Simulation summary

ordered Zr<sub>0.5</sub>Ti<sub>0.5</sub>Se<sub>2</sub> (P-1, triclinic)
functional: r²SCAN
remark: doubtful: this method may have relaxed the cell to another structure than the given one
calculated electronic band gap: 0.49 eV

ordered Zn<sub>0.25</sub>Cd<sub>0.75</sub>Te (P3m1, trigonal)
functional: r²SCAN
mass density: 5.644 g/cm3
average nearest-neighbor distance: 2.768 Å
a: 4.545 Å
c lattice constant: 15.01 Å
average Zn-site bond length (4 nearest neighbors): 2.719 Å

ordered MgSe<sub>0.5</sub>Te<sub>0.5</sub> (R-3m, rhombohedral)
functional: GGA-PBEsol
direction-averaged hole mass m<sub>h</sub> (harmonic mean): 0.298 m₀
Voigt–Reuss–Hill shear modulus: 37.25 GPa
Young's modulus (Voigt–Reuss–Hill average): 91.56 GPa
single-crystal elastic constant C11: 105.1 GPa
single-crystal elastic constant C12: 31.23 GPa

TiSn<sub>3</sub>S<sub>5</sub>Se<sub>3</sub> (R3m, rhombohedral)
functional: optB88-vdW
remark: doubtful: it includes the strain energy of another functional's geometry
formation enthalpy: -0.64 eV per atom

WZrMo2S8 (P-6m2)
functional: rev-vdW-DF2
density of electronic states g(E) within roughly 0.4 eV on either side of the Fermi level: 0.136 states/eV per atom

Sr<sub>3</sub>Ca<sub>3</sub>PbS<sub>8</sub> (R-3m, rhombohedral)
functional: r²SCAN
remark: doubtful
one-third of the trace of the high-frequency dielectric tensor: 5.169
directionally averaged long-wavelength refractive index: 2.273

CaZn2GaAl (C2)
functional: r2SCAN+D3(BJ)-ATM
calculated electronic band gap: 0.00 eV

MgHfP2 (R-3m)
functional: HSE
calculated electronic band gap: 0.00 eV

Cu2Al3 (P-3m1)
functional: HSE
remark: doubtful: it includes the strain energy of another functional's geometry
formation enthalpy: -0.16 eV per atom

Ta<sub>3</sub>Pt (Pm-3n, cubic)
functional: LDA
remark: doubtful: it includes the strain energy of another functional's geometry
formation enthalpy: -0.41 eV per atom

lithium iodide (P-3m1, trigonal), +1% strain along [1-100], no Poisson relaxation
functional: rev-vdW-DF2
remark: without LO-TO splitting
highest phonon wavenumber at q = 0 (without LO–TO splitting): 291 cm^-1
experiment: LiI (Fm-3m): highest zone-centre phonon = 144 cm⁻¹ (film, far-infrared transmission)

Ta<sub>5</sub>Nb (Cmmm, orthorhombic)
functional: r²SCAN
a: 4.675 Å
b: 14.02 Å
c lattice constant: 3.301 Å
mass density: 15.31 g/cm3
average nearest-neighbor distance: 2.848 Å

ScIn2N3 (P-3m1), -0.75% biaxial strain in the (0001) plane
functional: r²SCAN
a: 3.251 Å
c lattice constant: 7.955 Å
mass density: 7.223 g/cm3
average nearest-neighbor distance: 2.287 Å
distance from nitrogen to the closest atom in its first coordination shell: 2.256 Å
maximum first-shell bond length around nitrogen: 2.321 Å

SrNiF6 (R-3), on the lattice of CaNiF6
functional: GGA-PBEsol
remark: without LO-TO splitting
highest phonon wavenumber at q = 0 (without LO–TO splitting): 650 cm^-1

Al<sub>3</sub>NP<sub>2</sub> (P3m1, trigonal), at 10 gigapascals
functional: HSE
volume: 15.5 Å³ per atom

Ru2Pt (P-6m2)
functional: vdW-DF3-opt1
calculated electronic band gap: 0.00 eV

Ta<sub>4</sub>CO (C2/m, monoclinic)
functional: HSE
formation enthalpy: -0.88 eV per atom

Cs<sub>4</sub>Au<sub>4</sub>Se<sub>2</sub>TeS (Imm2, orthorhombic)
functional: HSE
mass density: 5.782 g/cm3
average nearest-neighbor distance: 2.834 Å
a: 7.379 Å
b: 14.62 Å
c lattice constant: 8.716 Å
avg. 1NN shell distance (Cs site): 3.994 Å

InGa2AlSb4 (I-4)
functional: LDA
remark: doubtful: the gap is so narrow that the bands may be crossed or inverted
calculated electronic band gap: 0.09 eV

La2Pt4ZnAg3 (C222)
functional: PET-MAD-S 1.6 (machine-learned potential)
K<sub>0</sub>: 109 GPa

LiSnAs (P63mc)
functional: PET-MAD-S 1.6 (machine-learned potential)
remark: without LO-TO splitting
highest phonon wavenumber at q = 0 (without LO–TO splitting): 275 cm^-1

Sr3CaHg2Ge2 (P-4m2)
functional: MACE-MPA-0 (machine-learned potential)
Voigt–Reuss–Hill shear modulus: 23.40 GPa
Young's modulus (Voigt–Reuss–Hill average): 56.79 GPa
highest Γ-point phonon frequency of the simulation cell: 146.6 cm^-1
Poisson's ratio (Voigt–Reuss–Hill average): 0.214
aggregate compressional wave velocity V<sub>P</sub>: 3.266 km/s
polycrystalline transverse sound velocity: 1.970 km/s

RbMgInBr<sub>6</sub> (P312, trigonal)
functional: r2SCAN+D3(BJ)-ATM
remark: without LO-TO splitting
highest phonon wavenumber at q = 0 (without LO–TO splitting): 254 cm^-1

Pd5Ag2Cu (I4/mmm)
functional: HSE
volume: 15.2 Å³ per atom